At the PET-OMAD-S (machine-learned potential) level, the Cu-Al compound CuAl<sub>3</sub> (P6<sub>3</sub>/mmc) shows a volume of 15.5 Å³ per atom.
At the RPBE level, Al4PAs3 (Pmm2) (+0.75% biaxial strain in the (001) plane) shows a volume of 23.5 Å³ per atom.
At the AM05 level, cubic perovskite AgTaO<sub>3</sub> shows a volume of 12.3 Å³ per atom. In experiments on AgTaO3 (R3c), the volume is 12.10 Å³/atom (diffraction).
According to MACE-MPA-0+D3(BJ) (machine-learned potential), In2SeS (R3m) has a volume of 28.7 Å³ per atom.
According to LAK, ordered Sn<sub>0.5</sub>Ge<sub>0.25</sub>Si<sub>0.25</sub> (P3m1) (+0.75% biaxial strain in the (0001) plane) has a volume of 29.8 Å³ per atom.
According to MACE-MPA-0 (machine-learned potential), copper aluminum boride (CuAl<sub>2</sub>B<sub>6</sub>) (R-3m) has a volume of 8.3 Å³ per atom.
According to PET-MAD-S 1.6 (machine-learned potential), Ti3C2Al (P63/mmc) has a volume of 12.8 Å³ per atom.
At the PBEsol level, Ca<sub>2</sub>AsCl (P3m1) (-1.5% biaxial strain in the (0001) plane) shows a volume of 28.5 Å³ per atom.
According to PBE, zirconium titanium molybdenum nitride (ZrTi<sub>2</sub>MoN<sub>4</sub>) (R3m) (at 4.5 GPa) has a volume of 10.2 Å³ per atom.
At the PBEsol level, the Hf-Nb-Mo compound HfNbMo<sub>2</sub> (P2/m) shows a volume of 17.0 Å³ per atom.
According to PBE, cesium thallium bismuth bromide (Cs<sub>2</sub>TlBiBr<sub>6</sub>) (Fm-3m) (-0.75% biaxial strain in the (001) plane) has a volume of 43.7 Å³ per atom.
According to PBE, ordered Sc<sub>0.5</sub>Al<sub>0.5</sub>N (Pna2<sub>1</sub>) has a volume of 12.3 Å³ per atom.
At the GFN1-xTB (tight binding) level, ordered Sn<sub>0.2</sub>Ge<sub>0.4</sub>Si<sub>0.4</sub> (R3m) shows a volume of 24.9 Å³ per atom.
According to MACE-MPA-0+D3(BJ) (machine-learned potential), cesium zinc chloride (Cs<sub>3</sub>ZnCl<sub>5</sub>) (I4/mcm) (-1.5% uniaxial strain along [110]) has a volume of 34.3 Å³ per atom. As measured, unstrained Cs3ZnCl5 (I4/mcm) has a volume of 34.39 Å³/atom (292 K, diffraction).
According to PBE, tungsten molybdenum chromium nitride (W<sub>3</sub>Mo<sub>2</sub>CrN<sub>6</sub>) (C2/m) has a volume of 10.0 Å³ per atom.
According to PET-OMAD-S (machine-learned potential), ordered Cd<sub>0.5</sub>Hg<sub>0.5</sub>Te (P3m1) (-1% uniaxial strain along [11-20]) has a volume of 34.3 Å³ per atom.
According to PBEsol, Nb<sub>3</sub>CN<sub>2</sub> (C2/m) (-2.25% biaxial strain in the (001) plane) has a volume of 10.4 Å³ per atom.
At the WC level, chalcopyrite CuGaSe<sub>2</sub> (+3% biaxial strain in the (001) plane) shows a volume of 22.6 Å³ per atom. Experimentally, unstrained CuGaSe2 (I-42d) has a volume of 21.76 Å³/atom (293 K, diffraction).
At the PBE level, hollandite KIr<sub>4</sub>O<sub>8</sub> (I4/m) shows a volume of 12.6 Å³ per atom. When KIr4O8 (I4/m) is measured, the volume is 12.23 Å³/atom (110 K, diffraction).
According to LDA, ordered Mg<sub>0.5</sub>Zn<sub>0.5</sub>Te (P3m1) (+1% biaxial strain in the (0001) plane) has a volume of 30.4 Å³ per atom.
At the MACE-MPA-0 (machine-learned potential) level, defect chalcopyrite CdGa<sub>2</sub>Se<sub>4</sub> shows a volume of 27.3 Å³ per atom. In the lab, it shows a volume of 25.28 Å³/atom (diffraction).
At the rigid-ion Morse (force field) level, cubic ZrO2 (Fm-3m) (at 5 GPa) shows a volume of 10.8 Å³ per atom. In experiments on ZrO2 (Fm-3m) at ambient pressure, the volume is 11.34 Å³/atom (diffraction).
At the PBEsol level, InAl<sub>2</sub>BP<sub>4</sub> (P3m1) (+1.5% uniaxial strain along [0001]) shows a volume of 19.5 Å³ per atom.
According to PBE, the Fe-Co-Pt-Ni compound FeCo<sub>2</sub>PtNi<sub>4</sub> (P4mm) has a volume of 11.7 Å³ per atom.
According to PET-OMat-S (machine-learned potential), orthorhombic Ba2SmCu3O7 (-3% biaxial strain parallel to (001)) has a volume of 13.5 Å³ per atom. In the lab, unstrained Ba2SmCu3O7 (Pmmm) shows a volume of 13.57 Å³/atom (diffraction).
At the PET-MAD-S 1.6 (machine-learned potential) level, Si<sub>5</sub>C<sub>3</sub> (P-43m) shows a volume of 12.5 Å³ per atom.
According to PBE, the Li-Bi compound Li<sub>3</sub>Bi (P6<sub>3</sub>/mmc) has a volume of 21.1 Å³ per atom.
At the r2SCAN level, antiperovskite La<sub>3</sub>InN shows a volume of 27.1 Å³ per atom. In the lab, it shows a volume of 26.96 Å³/atom (diffraction).
According to PBE+D3(BJ), lithium arsenide (Li<sub>2</sub>As<sub>3</sub>) (C2/m) has a volume of 21.3 Å³ per atom.
According to PBE+D3(BJ), ordered Sn<sub>0.5</sub>Si<sub>0.5</sub>O<sub>2</sub> (C2) (-1.2% biaxial strain in the (010) plane) has a volume of 15.9 Å³ per atom.
At the PBEsol level, indium aluminum phosphide (In<sub>5</sub>AlP<sub>6</sub>) (Cm) (-3% uniaxial strain along [001]) shows a volume of 24.1 Å³ per atom.
According to PBEsol, tantalum niobium nitride (Ta<sub>5</sub>NbN<sub>6</sub>) (R3) has a volume of 12.8 Å³ per atom.